Simulation summary

Calculations on Te substituting for At (TeAt) in CaHOAt (C2/m) (site fraction 1/8) with HSE06 yield a computed largest energy gap near the Fermi level of 3.049 eV and a computed occupied-unoccupied gap of 0.000 eV.
With LC-ωPBE, we obtain for Cs6Na3Ir3OCl17 (P1) a computed largest energy gap near the Fermi level of 8.062 eV, a computed occupied-unoccupied gap of 8.062 eV and a maximum local spin moment of 0.576 μB.
Calculations on B20 RuSi with HSE06 yield a computed largest energy gap near the Fermi level of 0.779 eV and a computed occupied-unoccupied gap of 0.779 eV. Experiment gives it a band gap of 0.31 eV (activated resistivity).
With HSE06, we obtain for a neutral Sb-on-Te antisite (next to 3 Ge and 3 Sb) in InSbGeTe4 (R3m) (28-atom cell) a computed largest energy gap near the Fermi level of 0.365 eV and a computed occupied-unoccupied gap of 0.000 eV.
With GW (G0W0@r2SCAN), we obtain for Ga5AlNP5 (Pm) a computed largest energy gap near the Fermi level of 1.155 eV and a computed occupied-unoccupied gap of 1.155 eV.
With r²SCAN, we obtain for Hg substituting for Zn (site 3 of 4) in Zn4S3Se (R3m) (1 in 16) a computed largest energy gap near the Fermi level of 1.924 eV and a computed occupied-unoccupied gap of 1.924 eV.
Calculations on a neutral Se-on-Te antisite in Sn2Se3Te (Pm) (24-atom cell) with r2SCAN+D3(BJ)-ATM yield a computed largest energy gap near the Fermi level of 0.411 eV and a computed occupied-unoccupied gap of 0.411 eV.
Calculations on Co substituting for Al (6-fold site) in Bi2Al4O9 (Pbam) (1 in 8) with LDA yield a computed largest energy gap near the Fermi level of 1.216 eV and a computed occupied-unoccupied gap of 1.216 eV.
With HSE06, we obtain for C substituting for N (next to 3 Ga and 3 In) in ScInGaN3 (P-3m1) (1 in 24) a computed largest energy gap near the Fermi level of 1.924 eV and a computed occupied-unoccupied gap of 0.000 eV.
Calculations on Ga2Al5SiP2Sb6 (Cm) (close pair) with BEEF-vdW yield a computed largest energy gap near the Fermi level of 0.292 eV and a computed occupied-unoccupied gap of 0.292 eV.
Calculations on a neutral missing P atom (VP) (next to 1 Ga and 3 In) in In2GaP3 (P2_1) (supercell size: 24 atoms) with HSE06 yield a computed largest energy gap near the Fermi level of 0.824 eV and a computed occupied-unoccupied gap of 0.000 eV.
With HSE06, we obtain for Mg substituting for Ag (MgAg) in CsAgTeS3 (P2_1/c) (site fraction 1/4) (remark: doubtful) a computed largest energy gap near the Fermi level of 1.768 eV and a total spin moment m_s of the cell of 1 μB. When undoped CsAgTeS3 (β-KAgTeS3 type) is measured, the band gap is 2.4 eV.
Calculations on wurtzite CdTe (P6_3mc) with r²SCAN yield a computed largest energy gap near the Fermi level of 1.193 eV and a computed occupied-unoccupied gap of 1.193 eV. In the lab, CdTe (P63mc) shows a band gap of 1.47 eV (film, UV-Vis absorption).
With r2SCAN+D3(BJ), we obtain for Cd2Zn2SSe3 (Amm2) a computed largest energy gap near the Fermi level of 1.337 eV and a computed occupied-unoccupied gap of 1.337 eV.
With AM05, we obtain for a neutral missing Sc atom (VSc) in ScAuO3 (Cmmm) (supercell size: 30 atoms) (remark: doubtful: the moment doesn't fit the electron count, so bands are partly filled on this k-mesh) a computed largest energy gap near the Fermi level of 0.447 eV and a computed occupied-unoccupied gap of 0.000 eV.
Calculations on Ga substituting for Ge (GaGe) in Ti2GeO6 (C2/c) (site fraction 1/4) with HSEsol yield a computed largest energy gap near the Fermi level of 3.789 eV, a computed occupied-unoccupied gap of 1.712 eV, a total spin moment m_s of the cell of 1 μB and a maximum local spin moment of 0.442 μB.
With HSE06, we obtain for NaC (Immm) a computed largest energy gap near the Fermi level of 4.784 eV and a computed occupied-unoccupied gap of 4.784 eV.
Calculations on Al8PAs5Sb2 (Pm) with DD-RSH-CAM yield a computed largest energy gap near the Fermi level of 1.565 eV and a computed occupied-unoccupied gap of 1.565 eV.
With EV93, we obtain for Ra substituting for Rb in RbCuO (I4/mmm) (1 in 12) (remark: doubtful: the moment doesn't fit the electron count, so bands are partly filled on this k-mesh) a computed largest energy gap near the Fermi level of 1.109 eV and a computed occupied-unoccupied gap of 0.000 eV.
With HSE06+D3, we obtain for ordered SiS1.5Se0.5 (Cm) a computed largest energy gap near the Fermi level of 3.737 eV and a computed occupied-unoccupied gap of 3.737 eV.
Calculations on Ge substituting for Sc in wolframite-type ScTaO4 (P2/c) (1 in 4) with vdW-DF3-opt2 yield a computed largest energy gap near the Fermi level of 2.747 eV and a computed occupied-unoccupied gap of 0.000 eV.
Calculations on SnSiGe2 (Pmm2) with HISS yield a computed largest energy gap near the Fermi level of 0.677 eV and a computed occupied-unoccupied gap of 0.677 eV.
Calculations on NaLaOsH6 (F-43m) with SCAN+rVV10 yield a computed largest energy gap near the Fermi level of 2.869 eV and a computed occupied-unoccupied gap of 2.869 eV.
With HSE06, we obtain for a neutral O interstitial defect (O_i) in LiAgPb2Cl6 (R3) (supercell size: 40 atoms) a computed largest energy gap near the Fermi level of 4.110 eV and a computed occupied-unoccupied gap of 4.110 eV.